Benchmark for CsCe2Br7 (Pnma)

### Volume
| source | value | notes |
|---|---|---|
| r2SCAN+U | 37.46 Å³/atom | calculated |
| expt. | 35.85 Å³/atom | 200 K, diffraction |